First-principles data

| Crystal | Symmetry | Case | Method | Remark | Result | observed |
|---|---|---|---|---|---|---|
| HfO4Sn | #65 | - | GW (G₀W₀@PBE) | - | calculated energy band gap 4.18 eV | - |
| 1T-PtS2 | #164 | - | r2SCAN+D3(BJ) | - | length of lattice vector a 3.552 Å; c lattice constant 5.079 Å; density ρ 7.756 g cm⁻³; average nearest-neighbor distance 2.387 Å | a = 3.542, c = 5.043 Å (CdI2 type, single crystal), density 7.85 g/cm³ (hexagonal, 298 K) |
| ordered Hf0.5Zr0.5Se2 | #166 | at a pressure of 6 GPa | DFT-LDA | - | electronic density of states near the Fermi level (within about 0.2 eV) 0.365 states/eV per atom | - |
| O3PbZr | #99 | (001) biaxial strain, ε = -2.25% | DFT (PBE) | - | length of lattice vector a 4.071 Å; c lattice constant 4.500 Å; density ρ 7.715 g cm⁻³; average nearest-neighbor distance 2.127 Å; shortest O–neighbor distance in the first coordination shell 1.959 Å; longest O–neighbour distance in the first coordination sphere 2.084 Å | unstrained O3PbZr (Pbam): density 8.3 g/cm³ |
| ScInO2Se | P2/m | at 10 GPa | MACE-MPA-0 (machine-learned potential) | - | average volume per atom 15.8 Å3/atom | - |
| ZrSi5C6 | P3m1 | - | DFT-LDA | doubtful | harmonic mean of the directional hole effective masses 0.570 m_e | - |
| Fe5Ti3 | #229 | (001) biaxial strain, ε = -3% | BLYP | - | magnetic moment per atom 0.54 μB/atom | - |
| AlCoCu | #156 | - | DFT (PBEsol) | - | average volume per atom 12.0 Å3/atom | - |
| BiNiO3 | #161 | - | revPBE | - | magnetic moment per atom 0.18 μB/atom | - |
| Al2Ga3InP6 | #8 | (100) biaxial strain, ε = +1.6% | DFT (PBE) | - | average volume per atom 22.3 Å3/atom | - |
| CdCl2 | R-3m | +2% biaxial strain in the (0001) plane | PBE+D3(BJ) | - | strain energy per atom 3.375 meV per atom; average in-plane stress (σ_xx + σ_yy)/2 (tensile > 0) 1.222 GPa | - |
| F4MgSr | #31 | - | DFT-LDA | - | calculated energy band gap 6.23 eV | - |
| ordered Mg0.5Cd0.5Cl2 | - | atomically thin sheet | PBE+D3(BJ) | - | ionisation energy 8.16 eV | - |
| OZn | #216 | - | DFT-LDA | - | isotropic Poisson ratio (VRH) 0.380; longitudinal sound velocity v_l (polycrystalline) 6.090 km/s; S-wave velocity of the polycrystalline material 2.676 km/s; θ_D from the mean sound velocity 399.4 K | OZn (P63mc): Poisson's ratio 0.345 (isotropic average of measured elastic constants), Debye temperature 416 K; OZn (wurtzite, P63mc): transverse speed of sound 2.833 km/s (single crystal, 293 K, Hill average from single-crystal constants, ultrasonic pulse); OZn (zincite, P63mc): longitudinal speed of sound 6.4 km/s |
| MgCdZn2O4 | Amm2 | +1.2% biaxial strain in the (001) plane | DFT (PBE) | - | length of lattice vector a 3.395 Å; unit-cell edge length b 8.090 Å; c lattice constant 8.272 Å; density ρ 4.846 g cm⁻³; average nearest-neighbor distance 2.022 Å; shortest O–neighbor distance in the first coordination shell 1.998 Å | - |
| BeCu3O4 | P3m1 | - | DFT (PBEsol) | - | density ρ 5.617 g cm⁻³; average nearest-neighbor distance 1.801 Å; length of lattice vector a 2.908 Å; c lattice constant 10.64 Å; mean Cu-site bond distance (CN = 4) 1.921 Å | - |
| LaPd2Si2 | #139 | - | DFT (PBE) | - | length of lattice vector a 4.304 Å; c lattice constant 9.973 Å; density ρ 7.332 g cm⁻³; average nearest-neighbor distance 2.622 Å; shortest Si–neighbor distance in the first coordination shell 2.411 Å; longest Si–neighbour distance in the first coordination sphere 2.508 Å | a = 4.284, c = 9.862 Å (ThCr2Si2-type tetragonal, powder X-ray diffraction) |
| Hg3S2Te | P3m1 | - | Stillinger-Weber (force field) | - | average volume per atom 27.6 Å3/atom | - |
| zinc-blende AlP | #216 | -1.5% uniaxial strain parallel to [001] | GW (G₀W₀@PBE) | - | calculated E_g^dir 4.118 eV | unstrained AlP (zincblende, F-43m): smallest direct gap 3.62 eV (298 K) |
| ordered Sn0.25Ge0.5Si0.25O2 | #65 | - | DFT (PBEsol) | - | formation energy per atom -1.99 eV per atom | - |
| rock-salt HfC | Fm-3m | - | DFT (PBE) | - | length of lattice vector a 4.657 Å; density ρ 12.53 g cm⁻³; average nearest-neighbor distance 2.328 Å; shortest C–neighbor distance in the first coordination shell 2.328 Å; longest C–neighbour distance in the first coordination sphere 2.328 Å | a = 4.641 Å, density 12.67 g/cm³ (fcc) |
| PPbSe3 | - | atomically thin sheet, at the lattice parameters of PbPTe3 | HSE06@PBE | - | ionisation energy 6.13 eV | - |
| R8 Si | R-3 | - | GFN1-xTB (tight binding) | doubtful: the gap is so narrow that the bands may be crossed or inverted | calculated E_g^dir 0.588 eV | Si (diamond, Fd-3m): smallest direct gap 3.4 eV (approximate) |
| Fe3NRh | #221 | - | HSEsol | - | calculated energy band gap 0.00 eV | - |